Calculated properties

Co2Ge2STe3 (R3m) / DFT (r2SCAN) / lowest optical phonon at the zone centre (negative if imaginary): 18.30 cm⁻¹
AsBaCu (P-6m2, no. 187) / DFT-PBEsol / lowest optical phonon at the zone centre (negative if imaginary): 99.06 cm⁻¹
AlNaO6Pb2 (R3, no. 146) / DFT (r2SCAN) / volume: 12.2 Å³ per atom
ordered In0.4Sc0.6N (C2/m, no. 12), in the Y2Sc3N5 lattice / hybrid DFT (HSE06) / mean distance to the nearest neighbour: 2.288 Å / mean distance from the In site to its 6 nearest neighbours: 2.361 Å
C4HgN4S4Zn (I-4, no. 82) / DFT (r2SCAN) / lattice constant a: 11.13 Å / density: 2.907 g/cm³ / mean distance to the nearest neighbour: 1.457 Å [observed: a = 11.091, c = 4.441 Å (293 K, diffraction)]
Ga2S2Te (I41md), -3% uniaxial strain along [100] / DFT-PBEsol / energy relative to the unstrained cell: 3.907 meV/atom / uniaxial stress, positive in tension: -1.665 GPa
Ga5AlP4As2 (P3m1), -2% uniaxial strain along [11-20] / DFT (LDA) / energy relative to the unstrained cell: 3.384 meV/atom / uniaxial stress, positive in tension: -2.649 GPa
orthorhombic AlO3Y, pressure: 6 GPa / DFT (r2SCAN) (remark: without LO-TO splitting) / top optical phonon: 769 cm⁻¹
orthorhombic Cd2O4Sn, biaxially strained by +2.4% in the (100) plane, cell otherwise fixed / r2SCAN+SOC / energy relative to the unstrained cell: 14.63 meV/atom / mean in-plane stress, positive in tension: 7.232 GPa
C4GeHf2Si3 (R3m, no. 160), pressure: 6 GPa / DFT-PBEsol (remark: without LO-TO splitting) / top optical phonon: 847 cm⁻¹
Ge3S2Se2Sn (R3m, no. 160) / PET-OMAD-S (machine-learned potential) / lowest optical phonon at the zone centre (negative if imaginary): 43.99 cm⁻¹
BiK2Mg2P (P4mm, no. 99) / DFT-PBEsol (remark: doubtful) / static permittivity: 14.2
As2Ga3P (I-4m2, no. 119) / DFT (r2SCAN) / volume: 21.9 Å³ per atom
MgZrNi2 (Amm2) / DFT-PBEsol / longitudinal speed of sound in a polycrystal: 5.071 km/s / transverse speed of sound in a polycrystal: 2.446 km/s / elastic Debye temperature: 327.9 K
BaSiZn2 (R-3m, no. 166) / DFT (r2SCAN) / density of states within about 0.2 eV of the Fermi level: 0.569 states/eV per atom / mean Fermi velocity: 5.225 10⁵ m/s / Drude plasma energy (mean over directions): 4.768 eV / Drude plasma energy (in the basal plane): 5.006 eV / Drude plasma energy (along c): 4.253 eV / resistivity times mean free path, ρλ (mean over directions): 13.64 10⁻¹⁶ Ω m²
β-MoGe2 (I4/mmm), +1.6% uniaxial strain along [001], other dimensions held / DFT-PBEsol / lowest optical phonon at the zone centre (negative if imaginary): 188.4 cm⁻¹
AuLi3 (Pm-3m, no. 221) / MACE-MPA-0 (machine-learned potential) / lowest optical phonon at the zone centre (negative if imaginary): 169.3 cm⁻¹
C2Nb3Si2V (Pm, no. 6) / HSEsol+SOC / volume: 12.9 Å³ per atom
AgAuK2Te2 (P-6m2, no. 187) / optB88-vdW / lowest optical phonon at the zone centre (negative if imaginary): 27.17 cm⁻¹
AlMoW2 (P4_2/mmc, no. 131) / hybrid DFT (HSE06) / calculated band gap: 0.00 eV
AuCu4Sc (F-43m, no. 216) / hybrid DFT (HSE06) / lowest optical phonon at the zone centre (negative if imaginary): 89.04 cm⁻¹
Cd4SSe2Te (Amm2, no. 38) / BEEF-vdW / shear modulus (Hill average): 13.59 GPa / Young's modulus (Hill average): 36.62 GPa / Poisson's ratio (Hill average): 0.348 / longitudinal speed of sound in a polycrystal: 3.372 km/s / transverse speed of sound in a polycrystal: 1.630 km/s / elastic Debye temperature: 173.3 K
rutile SnO2 (P42/mnm), +1.5% biaxial strain in the (100) plane, other dimensions held / hybrid DFT (HSE06) / calculated band gap: 2.42 eV [observed: unstrained SnO2 (rutile, P42/mnm): band gap 3.8 eV (powder, UV-vis-NIR diffuse reflectance)]
BrF6Rb (R-3m, no. 166) / DFT (r2SCAN) / energy of formation: -1.61 eV per atom